Sn2InSm (space group P4/mmm, no. 123) was studied in PBEsol, where its energy to lift an f electron into the empty bands, in the Hubbard-I limit equals 5.8 eV. CsNaSnTe2 (space group I-4m2) was studied in r2SCAN, where its formation energy equals -0.79 eV/atom. Within r2SCAN+rVV10, BeHf5Te2 (space group I4/mcm, no. 140) is found to have a formation energy of -0.45 eV/atom. Within r2SCAN, SrCdC2O6 (space group R-3, no. 148) is found to have a volume of 12.9 Å³/atom. Within r2SCAN, lithium carbonate (space group Cc, no. 9) is found to have a density of 1.87 g/cm³ and a cohesive energy of 5.19 eV/atom. Measurements on Li2CO3 (C2/c) find a density of 2.111 g/cm³ (given as specific gravity). Within PBE, Sn2Rb2O3 (space group I213, no. 199) is found to have a magnetic moment of 0.00 μB/atom. WAgCsSe4 (space group I-4, no. 82) was studied in HSEsol, where its calculated band gap equals 2.11 eV. Y3NCl6 (space group P-1, no. 2) was studied in r2SCAN+rVV10, where its formation energy equals -2.58 eV/atom. Rb3Lu2InO6 (space group Cm) was studied in HSE06, where its volume equals 16.2 Å³/atom. Within r2SCAN+rVV10, rubidium tetrafluoroaluminate (space group P4/mbm, no. 127) is found to have a volume of 13.4 Å³/atom. When RbAlF4 (P4/mbm) is measured, the volume is 13.74 Å³/atom (diffraction). Within r2SCAN+U fit to orders, mean field, CrPdRbF6 (space group Pnma, no. 62) is found to have a mean-field Curie temperature by the fit to orders of 123 K. Al3Ni2Y (space group P6/mmm, no. 191) was studied in r2SCAN, where its density equals 5.07 g/cm³, its energy above competing phases equals 25 meV/atom, its cohesive energy equals 4.70 eV/atom and its states at Fermi level equals 0.47 per eV per atom. Mn2YGeSi (space group I4mm, no. 107) was studied in r2SCAN, where its formation energy equals -0.60 eV/atom. Within r2SCAN+U, Rb2CuCrF6 (space group Fm-3m) is found to have a density of 4.66 g/cm³. Pb2Rb2O3 (space group I213, no. 199) was studied in r2SCAN+rVV10, where its volume equals 23.2 Å³/atom. Within r2SCANh, silver tetrathiophosphate (space group R3, no. 146) is found to have a formation energy of -0.23 eV/atom.